DFT results

According to r²SCAN, WO2 [Pbcn] has a volume of 11 Å³ per atom. Experimentally, WO2 (P21/c) has a volume of 11.09 Å³/atom (diffraction).
According to r²SCAN, Pb₂Hg₂S₃Te [Pmmm] has a volume of 26 Å³ per atom.
At the r²SCAN level, Y₃PSb₂ [P3̄m1] shows a volume of 27 Å³ per atom.
According to r2SCAN+D3(BJ), As2S3 [P-1] (+2% biaxial strain in the (001) plane) has a volume of 25 Å³ per atom. When unstrained As2S3 (P-1) is measured, the volume is 24.42 Å³/atom (diffraction).
At the PET-MAD-S 1.6 (machine-learned potential) level, SnGe₂SSe₂ [P3m1] (remark: doubtful: it relaxed to a cell whose proportions differ from the given one's by over 8%) shows a volume of 25 Å³ per atom.
At the rVV10 level, Fe₃PbTe₂ [P6₃/mmc] shows a volume of 22 Å³ per atom.
According to GFN1-xTB (tight binding), ε-Ti2N [P42/mnm] (-3% uniaxial strain along [001]) has a volume of 12 Å³ per atom. In the lab, unstrained Ti2N (P42/mnm) shows a volume of 12.37 Å³/atom (diffraction).
At the r²SCAN level, In₂Al₃As₃Sb₂ [Imm2] (+1% (001) biaxial strain) shows a volume of 28 Å³ per atom.
At the PBEsol level, Y₆Al₂O [Fm3̄m] shows a volume of 23 Å³ per atom.
According to HSE06, zinc zirconate [I4/mcm] has a volume of 12 Å³ per atom.
According to r²SCAN, Cr₃B₄ [Immm] has a volume of 8 Å³ per atom. When Cr3B4 (Immm) is measured, the volume is 8.20 Å³/atom (diffraction).
At the MACE-MPA-0 (machine-learned potential) level, Ga4AlAs3Sb2 [Imm2] shows a volume of 26 Å³ per atom.
According to PET-MAD-S 1.6 (machine-learned potential), MgHg₃Se₂Te₂ [Cmm2] has a volume of 32 Å³ per atom.
According to PBEsol, Fe₂Co₃Ge [P3̄m1] has a volume of 11 Å³ per atom.
According to r²SCAN, Ag2FeCuP2O8 [P-4] (+3% uniaxial strain along [001]) has a volume of 14 Å³ per atom.
According to PBEsol, WV₂O₆ [C2] (remark: not the ground state) has a volume of 20 Å³ per atom. Experiment gives WV2O6 (P42/mnm) a volume of 10.54 Å³/atom (diffraction).